First-principles data

r2SCAN meta-GGA gives Hf at the Y position (Hf(Y)) in Lu2Y2La2O9 (space group P-3m1, no. 164) (sublattice concentration 1/6) (remark: doubtful: two programs disagree under PBEsol) a total spin moment per cell of 1 Bohr magnetons.
SCAN gives a neutral Sn-on-Rh antisite (Sn(Rh)) (site 1 of 3) in SnGa3Rh4Sr2 (space group P-4m2, no. 115) (cell size N_atoms = 30) a density of states within about 0.4 eV of the Fermi energy of 0.480 states/eV per atom.
SOGGA predicts that the (010) surface of Zn5SSe2Te2 (space group Cm) (6.1 Å film) (remark: doubtful: the result may owe much to the strain of another method's geometry) has a calculated E_gap of 1.9 eV.
OFR2 predicts that In substituting for Sb in Ca2Pd6Sb3 (space group P31m) (1 in 9) has a density of states within about 0.4 eV of the Fermi energy of 0.423 states/eV per atom.
GGA-PBEsol predicts that a (010)-oriented film of Zn3CdMgTe5 (slab thickness of about 9 Å, indexed in the ordered cell, Te atoms nearest the surface replaced with S) has an ionization energy of 5.5 eV.
SOGGA11 predicts that a neutral Al monovacancy (V(Al)) (site 1 of 2) in AlGaIn2Sb4 (space group Pm, no. 6) (32-atom simulation cell, with respect to the elemental phases) (remark: doubtful: it includes the strain energy of another functional's geometry) has a formation energy E_f of 2.3 eV.
r2SCAN+SOC predicts that In substituting for W (site 2 of 2) in TaNbW2Se8 (space group P3m1) (1 in 8) (remark: doubtful: the cells may differ in a second way, such as a distortion that only some of them made, so their differences needn't come from the stated change) has a density of states within about 0.4 eV of the Fermi energy of 0.462 states/eV per atom.
r2SCAN+D3(BJ) gives Ru at the W position (Ru(W)) in D019 Ir3W (space group P6_3/mmc, no. 194) (sublattice concentration 1/6) a density of states within about 0.4 eV of the Fermi energy of 0.661 states/eV per atom.
r2SCAN meta-GGA predicts that Sr4Zn4BiAs3F4 (space group I4mm) (remark: doubtful) has a hole effective mass (harmonic mean over directions) of 0.341 m0.
GGA-PBEsol gives C at the N position (C(N)) (site 6 of 8) in Al3GaSc4N8 (space group Cm, no. 8) (sublattice concentration 1/24) a total spin moment per cell of 1 Bohr magnetons and a maximum spin magnetic moment on a single atom of 0.458 Bohr magnetons.
r2SCAN meta-GGA predicts that the (110) surface plane of Al3CoRhIr (space group P4mm, no. 99) (film thickness 6.2 Å) has a density of states within about 0.2 eV of the Fermi energy of 0.440 states/eV per atom, a spin polarisation near the Fermi level of -10.34 % and a maximum spin magnetic moment on a single atom of 1.156 Bohr magnetons.
GW (G0W0 from r2SCAN) gives ordered TlBr0.8I0.2 (space group C2/m, no. 12) a calculated E_gap of 3.5 eV.
evGW@r2SCAN gives Mg at the Bi position (Mg(Bi)) in demicheleite-(Cl) (bismuth sulfochloride) (space group Pnma, no. 62) (x_Mg = 25%) a calculated widest band gap in the vicinity of the Fermi level of 1.424 eV and a calculated occupied-unoccupied gap of 1.073 eV. Measurements on undoped BiSCl (Pnma) find a band gap of 1.9 eV (powder).
DD-RSH-CAM gives a neutral Ti-on-Zr antisite (Ti(Zr)) in Ni4TiZr2Sb4 (space group I-42m, no. 121) (cell size N_atoms = 33) a calculated widest band gap in the vicinity of the Fermi level of 0.390 eV and a calculated occupied-unoccupied gap of 0.390 eV.
r2SCAN meta-GGA gives the (010) surface of HfTi2SiO8 (space group Imm2) (9.7 Å film) an electron affinity (EA) of 5.7 eV.
BEEF-vdW predicts that NiPd4Fe3 (space group I4/mmm, no. 139) has a density of states within about 0.4 eV of the Fermi energy of 0.853 states/eV per atom, a spin polarisation near the Fermi level of -64.08 % and a maximum spin magnetic moment on a single atom of 3.109 Bohr magnetons.